Simulation summary

CrCu₂ZnN in P4/mmm, tetragonal, -3% biaxial strain in the (001) plane | GGA-PBEsol | lattice constant a: 3.761 Å | lattice parameter c: 3.813 Å | calculated density: 7.958 g cm⁻³ | mean distance to the closest neighbouring atom: 2.042 Å | shortest Cr–neighbor distance in the first coordination shell: 1.906 Å | maximum distance from Cr to its first-shell neighbors: 1.906 Å
Ni₃Au₂AgSn₂ in Amm2, orthorhombic | r²SCAN | lattice constant a: 4.313 Å | lattice parameter b: 5.994 Å | lattice parameter c: 9.884 Å | calculated density: 11.90 g cm⁻³ | mean distance to the closest neighbouring atom: 2.700 Å
Mn2Ir4GaAl in P4/mmm | GGA-PBEsol | lattice constant a: 4.243 Å | lattice parameter c: 6.005 Å | calculated density: 14.98 g cm⁻³ | mean distance to the closest neighbouring atom: 2.595 Å
Ba₄Ta₂O₉ in P6₃/m, hexagonal, +2.4% uniaxial strain along [1-100] | r²SCAN | lattice constant a: 6.194 Å | lattice parameter c: 16.38 Å | calculated density: 6.547 g cm⁻³ | mean distance to the closest neighbouring atom: 2.152 Å | shortest Ta–neighbor distance in the first coordination shell: 1.892 Å | maximum distance from Ta to its first-shell neighbors: 1.898 Å; vs experimental value: unstrained Ba4Ta2O9 (P63/m): a = 6.189, c = 16.128 Å (diffraction)